First-principles data

MS2 gives La4Mn3FeSi4 [I-42m] (remark: doubtful) a density of states N(E) averaged over approximately E<sub>F</sub> ± 0.4 eV of 0.688 states/eV per atom, an electron spin polarization in an energy window around E<sub>F</sub> of -44.60 % and a largest single-site spin moment (m<sub>max</sub>) of 2.691 μ_B.

GFN1-xTB (tight binding) gives B<sub>3</sub>N<sub>2</sub>P [Imm2] (-1.6% uniaxial strain along [100]) a calculated band gap of 2.93 eV.

MACE-MPA-0 (machine-learned potential) predicts that SrGaGeH [P3m1] has a single-crystal elastic constant C44 of 35.76 GPa, an isotropic Poisson ratio (VRH) of 0.212, a longitudinal sound speed in the polycrystalline material of 4.213 km/s, an isotropic aggregate V<sub>S</sub> of 2.547 km/s and a Debye temperature derived from elastic moduli of 313.2 K.

DFT (PBE) predicts that InGa<sub>2</sub>As<sub>2</sub>Bi [P3m1] (on the lattice of InGa2As2Sb) has a mean nearest-neighbour (NN) spacing of 2.573 Å and a mean bond length between the Bi site and its 4 nearest neighbours of 2.805 Å.

DFT (PBE) predicts that HfSnS<sub>4</sub> [Cmmm] (+1% biaxial strain in the (001) plane) has a V/N of 23.7 A^3/atom.

DFT (PBEsol) gives VSnO<sub>4</sub> [Cmmm] (+1.2% shear strain between [100] and [001]) a net magnetization of 0.17 Bohr magnetons per atom.

WC gives CoCu<sub>2</sub>Al [R-3m] a density of states N(E) averaged over approximately E<sub>F</sub> ± 0.2 eV of 0.628 states/eV per atom, an average electron speed at the Fermi level of 3.708 10⁵ m/s, an electron spin polarization in an energy window around E<sub>F</sub> of -45.49 % and a largest single-site spin moment (m<sub>max</sub>) of 1.646 μ_B.

DFT (LDA) predicts that C15 CaNi<sub>2</sub> [Fd-3m] has a density of states N(E) averaged over approximately E<sub>F</sub> ± 0.2 eV of 0.924 states/eV per atom.

DFT (PBEsol) gives Cu2SeTe [P-6m2] (+0.8% uniaxial strain along [0001]) a V/N of 18.1 A^3/atom.

MACE-MPA-0 (machine-learned potential) predicts that TiFe<sub>2</sub>C [Fm-3m] has a longitudinal sound speed in the polycrystalline material of 8.121 km/s, an isotropic aggregate V<sub>S</sub> of 2.625 km/s and a Debye temperature derived from elastic moduli of 421.1 K.

DFT (LDA) gives MgMnTe<sub>2</sub> [Pmn2<sub>1</sub>] (remark: not the ground state) a largest single-site spin moment (m<sub>max</sub>) of 4.161 μ_B.

DFT (r2SCAN) gives AgCu<sub>4</sub>NiSn<sub>2</sub> [Pm] (+1.6% biaxial strain in the (010) plane, other dimensions held) a density of states N(E) averaged over approximately E<sub>F</sub> ± 0.2 eV of 0.339 states/eV per atom, an energy relative to the unstrained structure of 5.083 meV per atom and an average in-plane normal stress (+ tensile, − compressive) of 3.679 GPa.

hybrid DFT (HSE06) gives cubic perovskite GeTiO<sub>3</sub> a calculated direct gap E<sub>g</sub>,dir of 3.176 eV.

DFT (PBEsol) gives AlGaO3 [R-3] (+3% biaxial strain in the (0001) plane) a V/N of 9.5 A^3/atom.

DFT (LDA) predicts that Bi-II (remark: doubtful: this method may have relaxed the cell to another structure than the given one) has a V/N of 31.8 A^3/atom. In experiments on Bi (R-3m), the volume is 35.07 Å³/atom (78 K, diffraction).

GFN1-xTB (tight binding) gives Ga<sub>2</sub>Al<sub>2</sub>SbAs<sub>3</sub> [Amm2] a V/N of 23.9 A^3/atom.

DFT (r2SCAN) gives cubic BaTiO<sub>3</sub> an enthalpy of formation of -3.40 eV atom⁻¹. In the lab, BaTiO3 (P4mm) shows a formation enthalpy of -1659.8 kJ/mol (298 K).

PET-OMAD-S (machine-learned potential) gives SnGe<sub>2</sub>Te<sub>3</sub> [Cm] an enthalpy of formation of -0.15 eV atom⁻¹.

DFT (PBE) gives alpha-WO<sub>3</sub> [P4/nmm] a unit-cell edge length a of 5.346 Å, a lattice parameter c of 4.005 Å, a ρ<sub>calc</sub> of 6.728 g/cc and a mean nearest-neighbour (NN) spacing of 1.830 Å. In the lab, WO3 (P4/nmm) shows a = 5.25, c = 3.915 Å (tetragonal, above 700 °C). In the lab, WO3 (P21/c) shows a density of 7.27 g/cm³ (X-ray density).

MACE-MPA-0 (machine-learned potential) predicts that CdMg<sub>3</sub>Sn<sub>2</sub>O<sub>8</sub> [Imm2] has a B<sub>0</sub> of 128 GPa.

PET-OMat-S (machine-learned potential) gives Pt<sub>2</sub>GeSi [Pmn2<sub>1</sub>] (remark: without LO-TO splitting) a top zone-centre optical mode of 385 cm^-1.

hybrid DFT (HSE06) predicts that a two-dimensional structure of WMoSe<sub>4</sub> has a calculated band gap of 2.17 eV.

RPBE gives GaAl<sub>2</sub>B<sub>2</sub>N<sub>5</sub> [Cm] (+2% uniaxial strain along [001]) a calculated direct gap E<sub>g</sub>,dir of 3.160 eV.

DFT (PBE) gives Al2GaInP4 [P3m1] a calculated direct gap E<sub>g</sub>,dir of 1.185 eV.

hybrid DFT (HSE06) gives 3C-SiC [F-43m] a calculated band gap of 2.25 eV. Experiment gives SiC (F-43m) a band gap of 2.2 eV (3C, bulk).

DFT (PBEsol) predicts that GaB<sub>3</sub>P<sub>4</sub> [P-43m] (remark: without LO-TO splitting) has a top zone-centre optical mode of 710 cm^-1.

vdW-DF-cx predicts that Ti<sub>3</sub>Se<sub>4</sub> [C2/m] has a density of states N(E) averaged over approximately E<sub>F</sub> ± 0.2 eV of 0.919 states/eV per atom, an electron spin polarization in an energy window around E<sub>F</sub> of 33.79 % and a largest single-site spin moment (m<sub>max</sub>) of 0.743 μ_B.

MS2 gives Ga<sub>5</sub>AlN<sub>4</sub>P<sub>2</sub> [Cm] (+2% biaxial strain in the (001) plane) an energy relative to the unstrained structure of 7.834 meV per atom and an average in-plane normal stress (+ tensile, − compressive) of 4.471 GPa.

r2SCAN+D3(BJ) gives SnF<sub>4</sub> [I4/mmm] (+1.6% biaxial strain in the (001) plane) (remark: doubtful) a lattice parameter c of 7.691 Å, a shortest F–neighbor distance in the first coordination shell of 1.895 Å and a perpendicular strain ε<sub>⊥</sub> along the (001) normal of -0.137 %. In experiments on unstrained SnF4 (I4/mmm), c = 7.924 Å (powder, Guinier-de Wolff X-ray diffraction).

revPBE+D3(BJ) gives Cu<sub>2</sub>ZnSnO<sub>4</sub> [P4mm] (at 4 GPa) a density of states N(E) averaged over approximately E<sub>F</sub> ± 0.2 eV of 0.270 states/eV per atom.

DFT (PBEsol) predicts that VMo<sub>7</sub>N<sub>8</sub> [P3m1] has a V/N of 9.7 A^3/atom.

HSE03 gives wurtzite BeTe a calculated band gap of 2.75 eV. In experiments on BeTe (F-43m), the band gap is 2.8 eV.